Calculated properties

formula	symmetry	system	method	remark	result	observed
Co2NiSi6	I4/mmm	-	r2SCAN meta-GGA	-	DOS at EF 0.221 states/eV per atom	-
TaWMo	-	thin film exposing the (010) face, about 14 Å thick (on the ordered crystal's own axes), with Ti for the outermost Mo	AM05	-	average DOS within approximately ±0.2 eV of the Fermi level 1.114 states/eV per atom	-
GeSiN2O	P2_1	Ga replacing Si, 1 in 6	PBEsol0	-	computed largest energy gap near the Fermi level 4.519 eV; computed E_gap (HOMO-LUMO) 0.918 eV; total magnetization of the cell 1 μB; maximum spin magnetic moment on a single atom 0.342 μB	-
rhombohedral boron nitride	-	free-standing 2D crystal, 3 layers	LDA (VWN)	-	computed electronic band gap 4.06 eV	BN (R3m): optical gap 6.15 eV (film, 1 layer, 4 K, deep-UV reflectance contrast)
Ba4Zn3CdO4Se4	Pm	-	HSE03	-	computed electronic band gap 1.34 eV	-
Sr2ZrTiO6	Fm-3m	-	PBE+SOC	doubtful: it includes the strain energy of another functional's geometry	energy relative to the composition-weighted average of SrTiO3 and SrZrO3 in their Pm-3m forms 2.773 meV per atom	-
In3GaSe2S2	P3m1	-	HSE03	-	computed largest energy gap near the Fermi level 1.306 eV; computed E_gap (HOMO-LUMO) 1.306 eV	-
Pd8GeSi7	Pm	-	DFT (PBEsol)	-	formation energy from the elements -0.61 eV/atom	-
SrIn2P2	P6_3/mmc	(11-20) surface plane, 4.1 Å film	DFT (PBE)	-	mean nearest-neighbor separation 2.599 Å; film thickness (nucleus to nucleus) 2.084 Å; shortest interatomic distance d_min 2.509 Å	-
germanium-I	-	-	DFT (PBE)	-	K0 54 GPa	bulk modulus 76.8 GPa
LiAlTe2	I-42d	-	DFT (PBEsol)	-	volume per atom 29.5 Å^3/atom	-
InAl2P2As	Imm2	(100) surface plane, 8.0 Å film	DFT (PBE)	doubtful: it includes the strain energy of another functional's geometry	specific surface energy 0.70 J/m2	-